Q: What does PBEsol give for Cr₃Ge [No. 223] (+1% uniaxial deformation along [111], cell otherwise fixed)?
A: The DOS within ~0.2 eV of EF is 0.761 states/eV per atom, the strain energy per atom is 1.182 meV per atom and the σ (uniaxial, tension positive) is 4.167 GPa.

Task: estimate the OFR2 result for TiTa₂VC₃ [No. 160].
Answer: DOS within ~0.2 eV of EF 0.642 states/eV per atom

Q: What does r2SCAN-L give for manganese monogermanide (MnGe) [No. 198]?
A: The DOS within ~0.2 eV of EF is 0.362 states/eV per atom, the spin polarization near EF is -39.01 % and the largest on-site spin moment is 2.259 μB.
Experimentally, it has an ordered moment of 1.81 μB (for Mn, in a model of a helix of constant moment, at 1.8 K, by neutron diffraction, on a powder).

Task: estimate the PBEsol result for Ti₄NbC₃N₂ [No. 166].
Answer: DOS within ~0.2 eV of EF 0.302 states/eV per atom

Q: What does vdW-DF3-opt2 give for Al₄BN₄As [No. 160]?
A: The DOS within ~0.2 eV of EF is 0.106 states/eV per atom.

Task: estimate the rVV10 result for SnHfMoS₆ [No. 156] (under an applied pressure of 6 GPa).
Answer: DOS within ~0.2 eV of EF 0.220 states/eV per atom

Task: estimate the revTPSS result for TiCu₂Al [No. 194] (-0.75% (0001) biaxial strain).
Answer: DOS within ~0.2 eV of EF 0.435 states/eV per atom

Q: What does vdW-DF2 give for InCuFe₂S₄ [No. 121]?
A: The DOS within ~0.2 eV of EF is 0.822 states/eV per atom and the largest on-site spin moment is 2.595 μB.

Task: estimate the rVV10+U result for Lu2ZnSi [P4/mmm] (remark: doubtful).
Answer: DOS within ~0.2 eV of EF 0.468 states/eV per atom

Task: estimate the rev-vdW-DF2 result for FeCl2F6 [R-3] (remark: doubtful: the average over energy may be far from the value at the Fermi level itself, and can even change the other way).
Answer: DOS within ~0.2 eV of EF 0.575 states/eV per atom

Q: What does r2SCAN-L give for Hf₄ZrRh [No. 123]?
A: The DOS within ~0.2 eV of EF is 1.007 states/eV per atom.

Task: estimate the PBEsol result for ordered CaAuGa₁.₅Al₀.₅ [No. 8] (under an applied pressure of 2 GPa).
Answer: DOS within ~0.2 eV of EF 0.305 states/eV per atom

Task: estimate the PBEsol result for Fe3Ir4 [I4/mmm] (remark: doubtful).
Answer: DOS within ~0.2 eV of EF 1.149 states/eV per atom

Task: estimate the TASK result for InYSe₂ [No. 66].
Answer: DOS within ~0.2 eV of EF 0.189 states/eV per atom

Task: estimate the PBEsol result for Au2CuPbSe4 [I-42m].
Answer: DOS within ~0.2 eV of EF 0.588 states/eV per atom

Task: estimate the PBEsol+SOC result for Pd₂AgSn [No. 123].
Answer: DOS within ~0.2 eV of EF 0.554 states/eV per atom and avg. Fermi velocity vF 5.123 10⁵ m/s

Q: What does PBEsol give for Au2CuIn [I4/mmm]?
A: The DOS within ~0.2 eV of EF is 0.278 states/eV per atom and the avg. Fermi velocity vF is 13.22 10⁵ m/s.

Task: estimate the r2SCAN result for Cr₃Pt₅ [No. 123].
Answer: DOS within ~0.2 eV of EF 0.921 states/eV per atom, spin polarization near EF 59.85 %, modulus of rigidity (Hill average) 83.03 GPa, Young's modulus (Voigt–Reuss–Hill average) 219.3 GPa, elastic stiffness c11 312.0 GPa and elastic stiffness c12 133.3 GPa

Q: What does rev-vdW-DF2 give for Y2AuIr [Fm-3m]?
A: The DOS within ~0.2 eV of EF is 0.536 states/eV per atom and the avg. Fermi velocity vF is 6.553 10⁵ m/s.

Q: What does HSE03 give for TmMn2Ge2 [I4/mmm] (-1.5% biaxial strain in the (110) plane)?
A: The DOS within ~0.2 eV of EF is 0.366 states/eV per atom, the spin polarization near EF is -18.95 % and the largest on-site spin moment is 3.501 μB.
In the lab, unstrained TmMn2Ge2 (I4/mmm) shows an ordered moment of 6.63 μB (polycrystal, for Tm, 2 K, neutron powder diffraction).

Q: What does r2SCAN give for CrZrTaC₃ [No. 44]?
A: The DOS within ~0.2 eV of EF is 0.260 states/eV per atom, the spin polarization near EF is 40.15 % and the largest on-site spin moment is 2.607 μB.

Q: What does r2SCAN give for ordered CdSe₀.₅Te₀.₅ [No. 129] (+1.5% [100] uniaxial strain)?
A: The DOS within ~0.2 eV of EF is 0.230 states/eV per atom, the strain energy per atom is 1.016 meV per atom and the σ (uniaxial, tension positive) is 0.916 GPa.

Task: estimate the PBEsol result for Mo₂Cr₂C₃ [No. 12] (keeping the Ti₂Cr₂C₃ lattice).
Answer: DOS within ~0.2 eV of EF 0.655 states/eV per atom

Task: estimate the r2SCAN result for Sc₄IrNi₂Zn [No. 166] (-1% [1-100] uniaxial strain).
Answer: DOS within ~0.2 eV of EF 0.576 states/eV per atom, strain energy per atom 0.795 meV per atom and σ (uniaxial, tension positive) -1.443 GPa

Task: estimate the HSE06 result for VMoN2 [Pmm2].
Answer: DOS within ~0.2 eV of EF 0.351 states/eV per atom and avg. Fermi velocity vF 5.438 10⁵ m/s

Q: What does r2SCAN give for LuScSi [No. 139] (-3% (001) biaxial strain)?
A: The DOS within ~0.2 eV of EF is 1.046 states/eV per atom and the avg. in-plane stress (+ = tension) is -5.536 GPa.

Q: What does optPBE-vdW give for ScV2 [P6/mmm] (+3% biaxial strain in the (0001) plane)?
A: The DOS within ~0.2 eV of EF is 1.036 states/eV per atom, the avg. Fermi velocity vF is 2.676 10⁵ m/s, the strain energy per atom is 20.87 meV per atom and the avg. in-plane stress (+ = tension) is 6.660 GPa.

Task: estimate the SCAN result for hexagonal WC [P-6m2].
Answer: DOS within ~0.2 eV of EF 0.136 states/eV per atom

Q: What does SCAN+rVV10 give for Ta₅Ru [No. 65]?
A: The DOS within ~0.2 eV of EF is 0.775 states/eV per atom.

Task: estimate the PBEsol result for ScHf₂VC₄ [No. 10] (-3% (010) biaxial strain).
Answer: DOS within ~0.2 eV of EF 0.194 states/eV per atom, strain energy per atom 36.33 meV per atom and avg. in-plane stress (+ = tension) -17.91 GPa

Q: What does r2SCAN give for Fe3IrN [Pm-3m]?
A: The DOS within ~0.2 eV of EF is 0.702 states/eV per atom, the spin polarization near EF is -71.52 % and the largest on-site spin moment is 2.862 μB.

Task: estimate the BEEF-vdW result for Hf₄ZnGaN₂ [No. 187] (+1% [11-20] uniaxial strain).
Answer: DOS within ~0.2 eV of EF 0.311 states/eV per atom